formula	symmetry	system	method	remark	net magnetic moment [μB/atom]	experiment
tetragonal Co3B (cobalt boride)	#121	-	hybrid DFT (HSE06)	-	1.24	Co3B (Fe3C type, Pnma): saturation moment per atom 0.833 μB
tetragonal Rb2RuCl4Br2	#139	-	DFT (PBEsol)	-	0.22	-
tetragonal CoPt5 intermetallic	#123	(1 1 0) surface, thickness t = 7.7 Å	SOGGA	-	0.50	-
Tl2MnSiSe4	I-42m	(100) surface, 4.0 Å film	HISS	not the ground state	0.62	-
Cu2MnSiS4	I-42m	(100) surface, 7.9 Å film	WC	-	0.54	-
ZrMoO4	Cmmm	(100) surface, 13.4 Å film	HISS	-	0.33	-
orthorhombic FePtCu intermetallic	#44	-	LDA (VWN)	-	1.07	-
Ca4Fe4P4C3N	I4mm	-	hybrid DFT (HSE06)	-	0.37	-
Y6CoBr10	P-1	(001) surface, 8.4 Å film	optB88-vdW	-	0.05	-
trigonal Co5Pd3 intermetallic	#156	(11-20) surface, thickness t = 6.5 Å	HISS	doubtful: the run may have ended in a false, metastable or unconverged electronic or spin state	1.38	-
monoclinic Fe8Co2Si (iron cobalt silicide)	#12	-	DFT (r2SCAN)	-	2.14	-
monoclinic Fe4Pt2Pd2Ni intermetallic	#12	(1 0 0) surface, thickness t = 16.1 Å	hybrid DFT (HSE06)	-	1.73	-
CaIrP	-	(100) film, about 8 Å thick (on the ordered crystal's own axes), with Sr for the outermost Ca	HISS	-	0.01	-
Co4Ni3	Immm	-	PBEsol+SOC	-	1.20	-
tetragonal USbTe	#129	-	DFT-LDA	-	0.83	saturation moment per atom 0.64 μB (5 K, spontaneous moment from easy-axis magnetisation)
monoclinic Mn2TiS4 (manganese titanium sulfide)	#12	-	HSE03	-	1.16	-